{"compound": "WPt2Cu", "space_group": "P4/mmm", "system": "+1.5% biaxial strain in the (100) plane", "method": "PET-OMAD-S (machine-learned potential)", "volume [Å³/atom]": 14.4}
{"compound": "HgAg₂GeSe₃Te", "space_group": "Cm, monoclinic", "system": "external pressure of 4 GPa", "method": "PET-OMAD-S+D3(BJ) (machine-learned potential)", "volume [Å³/atom]": 22.8}
{"compound": "Ge2N2O", "space_group": "Cmc21", "system": "-1% uniaxial strain along [010]", "method": "DFT (LDA)", "volume [Å³/atom]": 13.5, "measured": "unstrained Ge2N2O (Cmc21): volume 13.68 Å³/atom (diffraction)"}
{"compound": "AuLaSe₂", "space_group": "Pnnm, orthorhombic", "method": "DFT (r2SCAN)", "volume [Å³/atom]": 28.7}
{"compound": "KAgO", "space_group": "P4/nmm", "method": "hybrid DFT (HSE06)", "volume [Å³/atom]": 17.4, "measured": "KAgO (I-4m2): volume 22.20 Å³/atom (diffraction)"}
{"compound": "Al₃CuNi₂", "space_group": "Cmmm, orthorhombic", "system": "external pressure of 20 GPa", "method": "DFT (LDA)", "volume [Å³/atom]": 10.7}
{"compound": "CuAu₂Fe", "space_group": "P4/mmm, tetragonal", "method": "r2SCAN+rVV10", "volume [Å³/atom]": 14.6}
{"compound": "WCaSe₄", "space_group": "I4₁/a, tetragonal", "method": "DFT (r2SCAN)", "volume [Å³/atom]": 28.2}
{"compound": "AlGaPt₂Sr", "space_group": "I-4m2, tetragonal", "method": "hybrid DFT (HSE06)", "volume [Å³/atom]": 20.0}
{"compound": "Ti4GaIn", "space_group": "P-6m2", "method": "DFT-PBEsol", "volume [Å³/atom]": 16.8}
{"compound": "BiCa₂Sb₂", "space_group": "Immm, orthorhombic", "system": "biaxial ε∥ = +2.4%, (100) plane", "method": "PET-MAD-S 1.6 (machine-learned potential)", "volume [Å³/atom]": 31.3}
{"compound": "CoYBN", "space_group": "P4/nmm, tetragonal", "method": "hybrid DFT (HSE06)", "volume [Å³/atom]": 11.1}
{"compound": "CdPb₂I₆", "space_group": "P-31m, trigonal", "system": "biaxial ε∥ = -0.75%, (0001) plane", "method": "HSE06+D3", "volume [Å³/atom]": 41.8}
{"compound": "TaZrSi", "space_group": "I4/mmm, tetragonal", "method": "optB86b-vdW", "volume [Å³/atom]": 18.0}
{"compound": "Ni₂CoRuSi₈", "space_group": "P4/mmm, tetragonal", "method": "mBEEF", "volume [Å³/atom]": 13.1}
{"compound": "RhYSi", "space_group": "P4/nmm, tetragonal", "method": "DFT-PBEsol", "volume [Å³/atom]": 18.3}
{"compound": "PNO", "space_group": "P3₂, trigonal", "method": "PET-OMat-S+D3(BJ) (machine-learned potential)", "volume [Å³/atom]": 11.2}
{"compound": "ordered PbS₀.₂Se₀.₆Te₀.₂", "space_group": "I4mm, tetragonal", "system": "uniaxial strain ε = -0.75% along [001]", "method": "hybrid DFT (HSE06)", "volume [Å³/atom]": 30.1}
{"compound": "Na3CuAgAuC6", "space_group": "Cm", "method": "B3LYP", "volume [Å³/atom]": 19.1}
{"compound": "ordered ScSe₀.₅S₀.₅", "space_group": "R-3m, rhombohedral", "method": "PET-OMat-S (machine-learned potential)", "volume [Å³/atom]": 19.2}
{"compound": "ordered Mg₀.₅Zn₀.₅O", "space_group": "R3m, rhombohedral", "system": "external pressure of 10 GPa", "method": "LAK", "volume [Å³/atom]": 11.3}
{"compound": "Al₂Pd", "space_group": "Fm-3m, cubic", "method": "SCAN+rVV10", "volume [Å³/atom]": 16.7}
{"compound": "Lu₃LaS₈", "space_group": "P1, triclinic", "method": "MACE-MPA-0 (machine-learned potential)", "volume [Å³/atom]": 23.0}
{"compound": "Ca₂N₂H", "space_group": "C2/c, monoclinic", "method": "DFT (r2SCAN)", "volume [Å³/atom]": 14.8}
{"compound": "low quartz (SiO₂)", "system": "external pressure of 8 GPa", "method": "DFT-PBEsol", "volume [Å³/atom]": 10.9, "measured": "SiO2 (P3221) at ambient pressure: volume 12.56 Å³/atom (diffraction)"}
{"compound": "matlockite-type BaFCl", "space_group": "P4/nmm, tetragonal", "method": "hybrid DFT (HSE06)", "volume [Å³/atom]": 23.6, "measured": "volume 23.56 Å³/atom (diffraction)"}
{"compound": "Sn₃S₂Te₄", "space_group": "P3m1, trigonal", "method": "DFT (LDA)", "volume [Å³/atom]": 26.4}
{"compound": "ordered BaSe₀.₂₅Te₀.₇₅", "space_group": "Pmmm, orthorhombic", "system": "external pressure of 6 GPa", "method": "DFT-PBEsol", "volume [Å³/atom]": 35.2}
{"compound": "half-Heusler IrHfAs", "method": "DFT (r2SCAN)", "volume [Å³/atom]": 18.8}
{"compound": "BSe", "space_group": "R-3m, rhombohedral", "system": "external pressure of 1.5 GPa", "method": "HSE06+D3(BJ)", "volume [Å³/atom]": 14.9}
{"compound": "Mg3Y", "space_group": "Pm-3m", "method": "SCAN", "volume [Å³/atom]": 25.3}
{"compound": "Fe₂YSi₂", "space_group": "I4/mmm, tetragonal", "method": "DFT (LDA)", "volume [Å³/atom]": 14.1}